Formula, Space group, Case, Theory, Remark, Result, experimental value
CuLuO2, "P6_3/mmc, #194", -, SevenNet-l3i5 (machine-learned potential), without LO-TO splitting, top optical phonon 726 cm⁻¹, -
Ga3N2As, "P3m1, #156", (10-10)-plane biaxial strain: -2%, r2SCAN, -, volume 14 Å³ per atom, -
BiMgKCl6, "P312, #149", -, PET-MAD-S 1.6 (machine-learned potential), -, elastic constant C44 7.89 GPa; Poisson's ratio (Hill average) 0.315; longitudinal speed of sound in a polycrystal 2.973 km/s; transverse speed of sound in a polycrystal 1.545 km/s; elastic Debye temperature 165.1 K, -
GaAlZn3CdNa2Se8, "P1, #1", -, MACE-MPA-0 (machine-learned potential), -, lowest optical phonon at the zone centre (negative if imaginary) 39.80 cm⁻¹, -
NaBiTi2O6, C2/m, -, HSE06+BSE, -, binding energy of the lowest direct exciton 0.696 eV; energy of the lowest bright exciton 3.509 eV; refractive index at 589 nm with excitons 2.200, "Na0.5Bi0.5TiO3 (alloy, R3c): refractive index = 2.346 (film, at 2066 nm, ellipsometry)"
InPd7, "I4/mmm, #139", -, rev-vdW-DF2, -, density of states within about 0.2 eV of the Fermi level 1.280 states/eV per atom, -
CuAuAl4, "I422, #97", in the Mg4AuCu lattice, PET-MAD-S 1.6 (machine-learned potential), -, lowest optical phonon at the zone centre (negative if imaginary) 48.98 cm⁻¹, -
In7NAs6, "R3, #146", -, PBEsol, -, energy of formation -0.1 eV per atom, -